Simulation summary

At the WC level, LiHg2AlSe4 in I-4 (+1% biaxial strain in the (110) plane) shows a calculated smallest direct gap of 0.852 eV. Experiment gives Ga2AlN3 (alloy, P63mc) a band gap of 4.09 eV (film, photoluminescence peak). According to LC-ωPBE, Ga2AlN3 in I-4m2 (-1.6% uniaxial strain along [110]) has a calculated smallest direct gap of 9.382 eV. According to HSE06, rhombohedral Na2Li2BaP2 in R-3m, No. 166 has a calculated smallest direct gap of 1.906 eV. According to HSE12, trigonal InAl2N3 in P-3m1, No. 164 (+1.6% uniaxial deformation along [11-20]) has a calculated smallest direct gap of 4.478 eV. At the r2SCAN+D4 level, tetragonal In4GaAl3Sb8 in I-4m2, No. 119 shows a calculated smallest direct gap of 0.467 eV. According to TASK, monoclinic Ag2MgGeSe2Te2 in C2, No. 5 has a calculated smallest direct gap of 0.999 eV. At the HSE06 level, rhombohedral B7P2As3Sb2 in R3m, No. 160 shows a calculated smallest direct gap of 2.084 eV. At the revTPSS level, orthorhombic InAlPAs in Pmm2, No. 25 shows a calculated smallest direct gap of 1.020 eV. According to HSE06, orthorhombic TlInZnSiTe4 in I222, No. 23 (+1.5% uniaxial deformation along [100]) has a calculated smallest direct gap of 0.642 eV, an energy relative to the unstrained cell of 1.179 meV/atom and a uniaxial stress, positive in tension of 0.812 GPa. At the revPBE0 level, cubic In4P3Bi in P-43m, No. 215 shows a calculated smallest direct gap of 0.832 eV. As measured, SnO2 (P42/mnm) has a band gap of 3.5 eV (approximate). At the DD-r2SCANH level, trigonal SnO2 (tin dioxide) in P-3m1, No. 164 shows a calculated smallest direct gap of 5.025 eV. At the LC-ωPBE level, Zn3HgW2O8 in P1 shows a calculated smallest direct gap of 6.441 eV.